Simulation summary

With r²SCAN+D3(BJ)-ATM, we obtain for copper aluminum disulfide (CuAlS<sub>2</sub>) (P6<sub>3</sub>/mmc, no. 194) (+1.2% uniaxial strain along [11-20]) a volume per atom of 18.4 A^3/atom. Experiment gives unstrained CuAlS2 (I-42d) a volume of 18.57 Å³/atom (diffraction). Calculations on PZT 50/50 (Pb<sub>2</sub>ZrTiO<sub>6</sub>) (Cm, no. 8) with DFT-PBEsol yield a frequency of the lowest Γ-point optical mode (negative values denote imaginary frequencies) of 28.69 cm-1, a ⟨ε<sub>∞</sub>⟩ of 6.484 and an orientationally averaged refractive index in the long-wavelength limit of 2.546. In the lab, PbZr0.5Ti0.5O3 (alloy, P4mm) shows a refractive index of 2.54 (film, ellipsometry at 633 nm). In the lab, PbZr0.5Ti0.5O3 (perovskite, P4mm) shows an electronic permittivity of 5.64 (film, spectroscopic ellipsometry). With revM06, we obtain for Mg<sub>3</sub>ZnS<sub>3</sub>Se (R3m, no. 160) (on the lattice of CdMg3S3Se) a theoretical band gap of 4.61 eV. With DD-r²SCANH, we obtain for LaScIn$_{2}$N$_{4}$ (C2/m) (at the lattice parameters of YScIn$_{2}$N$_{4}$) a theoretical smallest valence-to-conduction band gap at the same k-point of 2.870 eV. Calculations on TiScBa<sub>2</sub>O<sub>6</sub> (Fm-3m, no. 225) with HISS yield an electronic density of states near the Fermi level (within about 0.2 eV) of 0.526 states/eV per atom. Calculations on FeCaOS (P2<sub>1</sub>, no. 4) (-1.2% biaxial strain in the (100) plane) with hybrid DFT (HSE06) yield a longest Ca–neighbour distance in the first coordination sphere of 2.305 angstrom. With DFT (r2SCAN), we obtain for Zr<sub>3</sub>SiSe (Cmcm, no. 63) a longest Zr–neighbour distance in the first coordination sphere of 2.807 angstrom. Calculations on MgZn3Zr4Rh4 (I4mm) (-2.4% uniaxial strain along [001]) with HSE12s yield a volume per atom of 16.5 A^3/atom. With DFT (r2SCAN), we obtain for Cu<sub>4</sub>PdSb (F-43m, no. 216) (+3.38% shear strain between [001] and [110]) a mean NN distance of 2.554 angstrom, a min. Sb–1NN distance of 2.838 angstrom and a longest Sb–neighbour distance in the first coordination sphere of 3.060 angstrom. With MACE-MPA-0 (machine-learned potential), we obtain for ordered Ba<sub>0.8</sub>Ca<sub>0.2</sub>Se (R-3m, no. 166) a K<sub>0</sub> of 41 GPa. With DD-RSH-CAM, we obtain for lanthanum tantalate (LaTaO<sub>4</sub>) (I4<sub>1</sub>/amd, no. 141) (on the lattice of LaVO4) a theoretical band gap of 7.98 eV. With DFT (r2SCAN), we obtain for Ge<sub>3</sub>Si<sub>2</sub>C (P3m1, no. 156) (+0.5% biaxial strain in the (10-10) plane) a volume per atom of 18.3 A^3/atom. With PET-MAD-S 1.6+D3(BJ) (machine-learned potential), we obtain for ZnCd2Hg3Te6 (P3m1) a frequency of the lowest Γ-point optical mode (negative values denote imaginary frequencies) of 13.36 cm-1, a Tr(κ<sub>L</sub>)/3 at 300 K of 1.140 W/mK, a κ<sub>ph</sub>(300 K) perpendicular to the c axis of 1.187 W/mK, a c-axis κ<sub>lat</sub> at 300 K of 1.047 W/mK and a lattice thermal conductivity (κ<sub>xx</sub> + κ<sub>yy</sub> + κ<sub>zz</sub>)/3 at 300 K with one isotope per element of 1.147 W/mK. Calculations on CuLaO<sub>2</sub> (P6<sub>3</sub>/mmc, no. 194) (-0.5% biaxial strain in the (0001) plane) with PBEsol+D3(BJ) yield a strain-induced change in total energy of 0.575 meV/atom and a mean in-plane stress (negative in compression) of -0.899 GPa. With TM, we obtain for Ru<sub>2</sub>Mo<sub>3</sub>Cr (R-3m, no. 166) (+2.4% biaxial strain in the (11-20) plane) an electronic density of states near the Fermi level (within about 0.2 eV) of 0.719 states/eV per atom, a strain-induced change in total energy of 23.30 meV/atom and a mean in-plane stress (negative in compression) of 10.52 GPa. With r²SCAN+D3(BJ), we obtain for Pt<sub>2</sub>SnS<sub>4</sub>Se<sub>2</sub> (P3m1, no. 156) (-1.5% uniaxial strain along [1-100]) a strain-induced change in total energy of 2.125 meV/atom and an applied uniaxial stress (σ > 0 for tension) of -2.152 GPa. Calculations on TiV2CN2 (P-3m1) with DFT-PBEsol yield an electronic density of states near the Fermi level (within about 0.2 eV) of 0.602 states/eV per atom, a G<sub>H</sub> of 206.1 GPa, a Hill-averaged Young's modulus of 509.0 GPa, a C<sub>11</sub> of 579.7 GPa, a C<sub>12</sub> of 166.8 GPa and a C<sub>13</sub> of 209.0 GPa. With SevenNet-l3i5 (machine-learned potential), we obtain for WCrV (I4mm, no. 107) a G<sub>H</sub> of 47.40 GPa, a Hill-averaged Young's modulus of 132.9 GPa, a C<sub>11</sub> of 286.5 GPa, a C<sub>12</sub> of 201.3 GPa, a C<sub>13</sub> of 192.6 GPa and a C<sub>33</sub> of 274.7 GPa. With DFT-PBEsol, we obtain for Al<sub>3</sub>PdAg<sub>2</sub>Zr<sub>3</sub> (P-62m, no. 189) a K<sub>0</sub> of 132 GPa. Calculations on NiCoRh<sub>4</sub>La<sub>2</sub>B<sub>2</sub> (I4/mmm, no. 139) with SevenNet-l3i5 (machine-learned potential) yield a G<sub>H</sub> of 33.33 GPa, a Hill-averaged Young's modulus of 93.05 GPa, a C<sub>11</sub> of 180.0 GPa, a C<sub>12</sub> of 142.5 GPa, a C<sub>13</sub> of 115.0 GPa and a C<sub>33</sub> of 240.5 GPa. Calculations on Pt<sub>2</sub>Ge (P6<sub>3</sub>/mmc, no. 194) (on the lattice of Ni2Ge) with DFT-PBEsol yield a frequency of the lowest Γ-point optical mode (negative values denote imaginary frequencies) of 62.00 cm-1. Calculations on InNiPd (P4/nmm, no. 129) with r²SCAN-L yield a formation energy from the elements of -0.21 eV/atom. Calculations on GaPd<sub>2</sub>La<sub>2</sub>As (P-6m2, no. 187) with DFT (r2SCAN) yield a volume per atom of 23.0 A^3/atom. With BEEF-vdW, we obtain for Ag<sub>3</sub>Hg<sub>2</sub> (C2/m, no. 12) a formation energy from the elements of 0.13 eV/atom. Calculations on Tl3TeBr (C2/m) (-1.5% biaxial strain in the (100) plane) with DFT-PBEsol yield a strain-induced change in total energy of 1.025 meV/atom and a mean in-plane stress (negative in compression) of -0.337 GPa. Calculations on VTiP (P-62m, no. 189) with DFT (LDA) (remark: doubtful: it includes the strain energy of another functional's geometry) yield a formation energy from the elements of -1.11 eV/atom. Calculations on Ge2STe (Cm) (+0.5% biaxial strain in the (001) plane) with DFT-PBEsol (remark: without LO-TO splitting) yield a maximum zone-center phonon frequency (no LO-TO splitting) of 209 cm-1. Calculations on Ni<sub>2</sub>ZrMg (Immm, no. 71) with HISS yield an electronic density of states near the Fermi level (within about 0.4 eV) of 0.521 states/eV per atom. With HISS, we obtain for AlZr<sub>2</sub> (I4/mcm, no. 140) (remark: without LO-TO splitting) a maximum zone-center phonon frequency (no LO-TO splitting) of 377 cm-1. With MACE-MPA-0 (machine-learned potential), we obtain for Zn<sub>5</sub>MgO<sub>6</sub> (P-3m1, no. 164) (-0.5% uniaxial strain along [0001]) a volume per atom of 10.1 A^3/atom. Calculations on hexagonal SnNi<sub>3</sub> (-0.8% biaxial strain in the (10-10) plane) with SevenNet-l3i5 (machine-learned potential) (remark: without LO-TO splitting) yield a maximum zone-center phonon frequency (no LO-TO splitting) of 267 cm-1. Calculations on Pt<sub>4</sub>LaCa (C2/m, no. 12) with HISS yield a volume per atom of 22.3 A^3/atom.